First-principles data

TiZn2Sb (I-4m2) by PBEsol -> bulk modulus B_0 104 GPa
Rh2ZnSi2 (P4/mbm) by HISS (remark: doubtful: it relaxed to a cell whose proportions differ from the given one's by over 8%) -> mean density of states in a window of roughly ±0.2 eV centred on E_F 0.115 states/eV per atom
NaAg3HfS4 (P-43m) by AM05 -> m_h* (harmonic average over directions) 0.753 m_0
InAl2P2Bi (I-4m2) by CAM-B3LYP -> calculated bandgap 3.82 eV
ordered Nb0.75Ta0.25 (Fm-3m) by PBEsol -> lowest ω_opt(Γ) (< 0 if imaginary) 143.9 cm-1, electron mean free path λ (300 K) 2.904 nm
Zr2V2SnGe (Imma) by HSE06 -> volume 18.1 Å3/atom
YLu3Zn2In2 (I4mm) by PBEsol -> volume 22.4 Å3/atom
Ni7Cu (Fm-3m), on the lattice of Pd7Cu by HSE06 -> calculated bandgap 0.00 eV
vacancy-ordered double perovskite cesium hexabromotellurate(IV) (Fm-3m) by PBEsol -> volume 35.7 Å3/atom; vs measured: volume = 35.85 Å³/atom (diffraction)
Ti5TaAl2C4 (P3m1) by HSE12s -> volume 12.5 Å3/atom
Ba2LaSbO6 (Fm-3m) by SCAN+rVV10 -> calculated bandgap 4.93 eV
Zr2S (P63/mmc) by PBEsol (remark: without LO-TO splitting) -> highest optical phonon frequency at Γ 330 cm-1